Calculated properties

Ca4N2Se (Cmcm), 10 GPa | PBEsol | calculated lowest direct bandgap: 1.141 eV
Ag2AlGaSe6Zn2 (P1), -4.5% axial strain along [010] at fixed cross-section | HISS | calculated lowest direct bandgap: 1.899 eV | hole conductivity effective mass (directional harmonic mean): 0.754 m_e
PtN2 (Pa-3), -0.8% biaxial strain in the (001) plane | TASK | calculated lowest direct bandgap: 2.122 eV
AlLa2LuO6 (Pm), +2% axial strain along [001] at fixed cross-section | HSE06@PBE | calculated lowest direct bandgap: 5.146 eV
Rb3TaS4 (I-43m) | HSE06 | calculated lowest direct bandgap: 3.595 eV | hole conductivity effective mass (directional harmonic mean): 1.598 m_e
HgMg2S3 (P3m1), on the lattice of PbMg2S3 | LDA | calculated lowest direct bandgap: 0.679 eV
β-acetonitrile (C2H3N) (Cmc21), 3 GPa | HSE12 | calculated lowest direct bandgap: 8.406 eV | hole conductivity effective mass (directional harmonic mean): 1.374 m_e
Rb2S4SrZn2 (C2/m), using the Cs2SrZn2S4 cell parameters | HSE06 | calculated lowest direct bandgap: 3.257 eV
Li4O6Rb2U (P-3m1) | HSE06 | calculated lowest direct bandgap: 4.262 eV | hole conductivity effective mass (directional harmonic mean): 1.814 m_e
CaP4 (P21/c) | HSEsol | calculated lowest direct bandgap: 1.639 eV | hole conductivity effective mass (directional harmonic mean): 0.566 m_e
C6N12O16 (P21/c), 2 GPa | rVV10 | calculated lowest direct bandgap: 2.439 eV
alpha-SSn (Pnma), (001)-plane biaxial strain: +1.6% | HSE06 | calculated lowest direct bandgap: 1.857 eV; vs measured: unstrained SSn (orthorhombic puckered-layer (Pmcn), Pnma): smallest direct gap = 1.28 eV (300 K, polarized reflection/transmission)